Computed values

* α-tungsten carbide: DFT (PBEsol) D(E) averaged from about 0.2 eV below to about 0.2 eV above E$_{F}$ 0.149 states/eV per atom
* TiWZn6 (space group P4/mmm), +2% biaxial strain in the (001) plane: DFT-LDA D(E) averaged from about 0.2 eV below to about 0.2 eV above E$_{F}$ 0.370 states/eV per atom, E$_{strained}$ − E$_{unstrained}$ 7.003 meV per atom, average in-plane stress (tensile positive) 4.224 GPa
* Nb$_{2}$Si$_{3}$C$_{3}$Sn$_{2}$ (space group P3m1, trigonal): DFT-LDA D(E) averaged from about 0.2 eV below to about 0.2 eV above E$_{F}$ 0.698 states/eV per atom
* Al2NAs (space group P3m1), on the lattice of Al2NP: PBE+D3(BJ) D(E) averaged from about 0.2 eV below to about 0.2 eV above E$_{F}$ 0.282 states/eV per atom
* SnSi4CGe4 (space group Cm), +1.6% biaxial strain in the (001) plane, other dimensions held: r2SCAN meta-GGA D(E) averaged from about 0.2 eV below to about 0.2 eV above E$_{F}$ 0.075 states/eV per atom, E$_{strained}$ − E$_{unstrained}$ 6.228 meV per atom, average in-plane stress (tensile positive) 3.136 GPa
* Au2VCS (space group P-6m2), on the lattice of Tl2VCS: r2SCAN meta-GGA D(E) averaged from about 0.2 eV below to about 0.2 eV above E$_{F}$ 0.889 states/eV per atom
* FeNiSbBr (space group P3m1, trigonal): DFT-LDA D(E) averaged from about 0.2 eV below to about 0.2 eV above E$_{F}$ 1.297 states/eV per atom, Fermi-surface average of v$_{F}$ 1.823 10⁵ m/s, degree of spin polarisation around E$_{F}$ -64.37 %, largest on-site spin moment 2.034 μB
* C40 tantalum disilicide (space group P6$_{4}$22, hexagonal): DFT (PBEsol) D(E) averaged from about 0.2 eV below to about 0.2 eV above E$_{F}$ 0.366 states/eV per atom, polycrystalline shear modulus in the Voigt-Reuss-Hill approximation 152.2 GPa, isotropic Young's modulus in the Voigt–Reuss–Hill (VRH) scheme 363.2 GPa, second-order elastic constant C$_{11}$ 384.1 GPa, second-order elastic constant C$_{12}$ 82.16 GPa, second-order elastic constant C$_{13}$ 91.76 GPa; vs experimental value: shear modulus 151 GPa (295 K, resonant ultrasound spectroscopy), Young's modulus 337 GPa (293 K), C11 375.3 GPa (resonant ultrasound spectroscopy), C12 78.4 GPa (resonant ultrasound spectroscopy), C13 90.1 GPa (resonant ultrasound spectroscopy)